{"formula": "(112̄0)-oriented CdZnSe₂ surface", "sg": "P3m1, trigonal", "case": "6.2 Å thick layer", "expt.": "bulk CdZnSe2 (alloy, F-43m): band gap 2.1 eV (experimental value quoted from Adachi's 2009 compilation)", "xc": "PBEsol", "calculated minimum direct band gap [eV]": 1.937}
{"formula": "In₅Ga₂AlSb₈", "sg": "Amm2, orthorhombic", "case": "substitutional Mg on the Ga site, substituted fraction x = 1/4", "xc": "r²SCAN", "unit cell dimension a [Å]": 4.519, "b lattice parameter [Å]": 18.18, "lattice parameter c [Å]": 12.88, "average bond length at the dopant site (4 nearest neighbors) [Å]": 2.789, "volume change per atom [%]": 0.814}
{"formula": "Sn₄Ge₈SeS₃Te₈", "sg": "P3m1, trigonal", "xc": "PET-MAD-S 1.6 (machine-learned potential)", "bulk modulus [GPa]": 29}
{"formula": "CsTlClBr", "sg": "P4mm, tetragonal", "xc": "PBEsol", "remark": "doubtful: it includes the strain energy of another functional's geometry", "formation energy [eV atom⁻¹]": -1.42}
{"formula": "SnSi₃Ge₄", "sg": "Amm2, orthorhombic", "case": "-2% biaxial strain in the (001) plane", "xc": "vdW-DF-C09", "calculated occupied-unoccupied gap [eV]": 0.000}
{"formula": "(110)-oriented TiTaRu₂ surface", "sg": "P4/mmm, tetragonal", "case": "6.6 Å thick layer", "xc": "PBE", "average nearest-neighbor distance ⟨dNN⟩ [Å]": 2.655, "slab thickness d between the centres of the outermost atoms [Å]": 4.486, "shortest interatomic contact [Å]": 2.602}
{"formula": "HfSSe", "sg": "R3m, rhombohedral", "case": "substitutional Br on the Se site (site 2 of 2), substituted fraction x = 1/8", "xc": "PBE", "ΔE_sub [eV]": -0.13}
{"formula": "TiSSe", "sg": "P6₃mc, hexagonal", "case": "nanosheet, 4 layers thick", "xc": "PBE+D3(BJ)", "remark": "doubtful", "valence band maximum below the vacuum level [eV]": 5.84}
{"formula": "(110)-oriented zincblende ZnTe surface", "case": "8.5 Å thick layer", "expt.": "bulk ZnTe (cubic, F-43m): band gap 2.26 eV (300 K)", "xc": "HSE06", "calculated minimum direct band gap [eV]": 2.899}
{"formula": "Cs₃TaO₈", "sg": "I4̄2m, tetragonal", "case": "substitutional Cl on the O site (site 1 of 2), substituted fraction x = 1/16", "xc": "WC", "total spin moment ms of the cell [μ_B]": 1, "largest atomic spin magnetic moment [μ_B]": 0.506}
{"formula": "Ru₃Ir₅", "sg": "Amm2, orthorhombic", "case": "neutral Ru vacancy (site 2 of 3), 32-atom supercell, Ir-rich conditions", "xc": "MACE-MPA-0 (machine-learned potential)", "formation energy [eV]": 1.93}
{"formula": "ferroelectric LiTaO₃", "sg": "R3c, rhombohedral", "expt.": "a = 5.159, c = 13.745 Å (powder XRD), density 7450 kg/m³ (single crystal, trigonal 3m)", "xc": "PBE", "unit cell dimension a [Å]": 5.193, "lattice parameter c [Å]": 13.93, "mass density [g/cm^3]": 7.226, "average nearest-neighbor distance ⟨dNN⟩ [Å]": 1.956, "Ta–neighbour distance averaged over the 6 closest atoms [Å]": 2.007}
{"formula": "In₄GaP₃As₂", "sg": "Cm, monoclinic", "case": "neutral Ga-on-P antisite defect (site 2 of 3), 30 atoms/cell", "xc": "PBEsol", "remark": "doubtful: the moment doesn't fit the electron count, so bands are partly filled on this k-mesh", "total spin moment ms of the cell [μ_B]": 0.875, "largest atomic spin magnetic moment [μ_B]": 0.122}
{"formula": "(112̄0)-oriented hexagonal diamond Si surface", "sg": "P6₃/mmc, hexagonal", "case": "d_slab = 3.8 Å, hydrogen termination", "expt.": "bulk Si (Fd-3m): smallest direct gap 3.5 eV (298 K, at zone centre)", "xc": "HSE06@PBE", "calculated minimum direct band gap [eV]": 3.943}
{"formula": "Ca4TeSe3", "sg": "Pm-3m", "xc": "PBEsol", "formation energy [eV atom⁻¹]": -1.91}
{"formula": "(010)-oriented HfZrO₄ surface", "sg": "P2₁/m, monoclinic", "case": "3.6 Å thick layer", "xc": "PBEsol", "surface energy σ [J/m²]": 0.99}